Ni5(TeO3)4Cl2 (C2/c): calculated and measured properties

Volume: calculated: r²SCAN+U+rVV10 14.59 Å³/atom | measured: 14.85 Å³/atom (diffraction)